Computed values

Li2O (Fm-3m), -1% biaxial strain in the (111) plane / r²SCAN / lowest Γ-point phonon frequency excluding acoustic modes (imaginary reported as negative): 460.0 cm^-1
aluminum monoxycarbide (Al$_{2}$CO) (P$\bar{6}$m2, No. 187), at 6 GPa / GGA-PBEsol / lowest Γ-point phonon frequency excluding acoustic modes (imaginary reported as negative): 307.8 cm^-1 / average high-frequency dielectric constant: 5.207 / static refractive index n(0) averaged over directions: 2.282 [expt.: Al2CO (hexagonal, P63mc) at ambient pressure: refractive index = 2.11 (at 589 nm, in the basal plane)]
Li8PbO6 (R-3) / GGA-PBEsol / average electron effective mass: 0.61 m₀
Sr$_{6}$CN$_{2}$Se (P4/mmm, No. 123) / GGA-PBEsol / formation energy per atom: -0.38 eV atom⁻¹
BaPbTi$_{2}$O$_{6}$ (Pmm2, No. 25), +3% biaxial strain in the (001) plane, other dimensions held / GGA-PBE / calculated smallest direct gap: 2.033 eV
BaAl$_{2}$ZrO$_{6}$ (P4/mmm, No. 123), at 10 GPa / GGA-PBE / volume per atom: 10.3 Å³/atom
Cd3SeTe2 (P3m1) / GGA-PBEsol (remark: doubtful: the gap is so narrow that the bands may be crossed or inverted) / calculated smallest direct gap: 0.135 eV
hcp Co (P63/mmc), +1% uniaxial strain along [0001] / DFT-LDA / magnetic moment: 1.53 μB per atom [expt.: unstrained Co (P63/mmc): saturation moment per atom = 1.716 μB (saturation value at 0 K)]
SnGe3Te4 (Cm) / PBE0 / calculated band-gap energy: 1.33 eV
SnGe2Pb2 (R3m) / GGA-PBE / formation energy per atom: 0.22 eV atom⁻¹
rock-salt barium telluride (Fm$\bar{3}$m, No. 225), -3% uniaxial strain along [111] / GGA-PBEsol / volume per atom: 41.9 Å³/atom [expt.: unstrained BaTe (Fm-3m): volume = 42.62 Å³/atom (diffraction)]
NaMoO$_{2}$ (R$\bar{3}$m, No. 166) / r²SCAN / density of electronic states g(E) within roughly 0.2 eV on either side of the Fermi level: 0.263 states/eV per atom / mean Fermi speed: 6.435 10⁵ m/s
PHF$_{2}$ (P2$_{1}$2$_{1}$2$_{1}$, No. 19), +2% biaxial strain in the (001) plane / r²SCAN+D3(BJ) (remark: doubtful) / directionally averaged hole effective mass (harmonic mean): 1.329 m₀
TaMo$_{3}$S$_{5}$Se$_{3}$ (Pm, No. 6) / GFN1-xTB (tight binding) / volume per atom: 18.1 Å³/atom
V2NbN3 (P-6) / r²SCAN / volume per atom: 10.1 Å³/atom
B2 CoGa (Pm-3m) / GGA-PBE / lattice constant a: 2.882 angstrom / crystal density: 8.929 g/cc / mean NN distance: 2.495 angstrom / shortest Ga nearest-neighbour distance: 2.495 angstrom / longest Ga bond length in the first coordination shell: 2.495 angstrom [expt.: a = 2.87 Å (CsCl (B2) type)]
Sn2HfRuO6 (C2/m) / GGA-PBE / crystal density: 7.737 g/cc / mean NN distance: 2.103 angstrom / lattice constant a: 9.758 angstrom / unit-cell edge length b: 5.688 angstrom / cell parameter along the c axis: 5.831 angstrom / lattice angle β of the conventional cell: 125.6 deg
Sr$_{2}$PtO$_{2}$S$_{2}$ (Imm2, No. 44), at 3 GPa / GGA-PBE / longest O bond length in the first coordination shell: 2.077 angstrom / volume change: -3.391 %
Ca$_{6}$SnSiN$_{2}$ (Fm$\bar{3}$m, No. 225) / GGA-PBEsol / density of electronic states g(E) within roughly 0.2 eV on either side of the Fermi level: 0.787 states/eV per atom / Hill-averaged shear modulus G$_{H}$: 39.62 GPa / Young's modulus (Voigt–Reuss–Hill average): 97.40 GPa / C11: 103.1 GPa / C12: 38.36 GPa / C44: 45.33 GPa
ScRu$_{3}$C (Pm$\bar{3}$m, No. 221) / PET-OMat-S (machine-learned potential) / lowest Γ-point phonon frequency excluding acoustic modes (imaginary reported as negative): 126.2 cm^-1
FeNi$_{3}$ (Cmmm, No. 65) / PW91 / calculated band-gap energy: 0.00 eV
In2GaP2Bi (P3m1) / DFT-LDA / density of electronic states g(E) within roughly 0.2 eV on either side of the Fermi level: 0.050 states/eV per atom / Hill-averaged shear modulus G$_{H}$: 30.04 GPa / Young's modulus (Voigt–Reuss–Hill average): 77.40 GPa / C11: 108.0 GPa / C12: 42.19 GPa / C13: 33.18 GPa
GeSi$_{2}$N$_{4}$ (R3m, No. 160), at 8 GPa / r²SCAN / volume per atom: 8.6 Å³/atom
SnPbCl$_{4}$ (P2/m, No. 10) / PBE+rVV10L / calculated band-gap energy: 2.19 eV
Co5Ag6Ni (P3m1) / GGA-PBE / magnetic moment: 0.76 μB per atom
TaNbC$_{2}$ (Imma, No. 74) / DFT-LDA / formation energy per atom: -0.65 eV atom⁻¹
SnTi3Se8 (P-4) / PET-MAD-S 1.6 (machine-learned potential) / formation energy per atom: -0.87 eV atom⁻¹
Mo$_{3}$AlC$_{2}$ (P6$_{3}$/mmc, No. 194) / PET-OMat-S (machine-learned potential) / Hill-averaged shear modulus G$_{H}$: 104.0 GPa / Young's modulus (Voigt–Reuss–Hill average): 267.8 GPa / C11: 325.6 GPa / C12: 116.5 GPa / C13: 168.1 GPa / C33: 345.6 GPa
titanium monosilicide (TiSi) (Cmmm, No. 65), +4.5% biaxial strain in the (001) plane, other dimensions held / PET-OMat-S (machine-learned potential) (remark: without LO-TO splitting) / top zone-centre optical mode: 320 cm^-1
TaNbV2O10 (Pm) / AM05 / directionally averaged hole effective mass (harmonic mean): 2.425 m₀
SnGeO$_{4}$ (P$\bar{4}$2$_{1}$m, No. 113) / r²SCAN / bulk modulus B$_{0}$: 224 GPa
LaIn$_{3}$ (Pm$\bar{3}$m, No. 221) / GGA-PBEsol (remark: doubtful) / mean Fermi speed: 5.814 10⁵ m/s